Computed values

ZrNbAlC (P-6m2) was studied in r2SCAN+SOC, where its density of states within about 0.2 eV of the Fermi energy equals 0.369 states/eV per atom. BaAg2SiS3Se (P1) was studied in PBEsol (remark: doubtful), where its ε(0) equals 13.0. Within PBEsol, Li2MgCdBiSb (Pmm2) (remark: doubtful: the gap is so narrow that the bands may be inverted) is found to have a direction-averaged hole mass m_h (harmonic mean) of 0.063 m_0. Within r²SCAN, chalcopyrite CuAlSe2 (I-42d) is found to have an atomic volume of 21.6 Å³/atom. In experiments on it, the volume is 21.54 Å³/atom (diffraction). Within BEEF-vdW, TiNiCoAl (F-43m) (at 8 GPa) is found to have a density of states within about 0.2 eV of the Fermi energy of 0.922 states/eV per atom and a ⟨v_F⟩ of 2.609 10⁵ m/s. Within r²SCAN, Fr2BaCl4 (I4/mmm) (remark: without LO-TO splitting) is found to have a highest-frequency Γ mode without LO–TO splitting of 228 cm⁻¹. Within r²SCAN, manganese disulfide (MnS2) (R-3m) is found to have a maximum atom-resolved spin moment of 3.108 μB. Experimentally, MnS2 (Pa-3) has an ordered moment of 5 μB (for Mn, 4.2 K). In2AlAs2P (Cm) was studied in vdW-DF-cx (remark: doubtful: it includes the strain energy of another functional's geometry), where its E_f equals -0.29 eV atom⁻¹.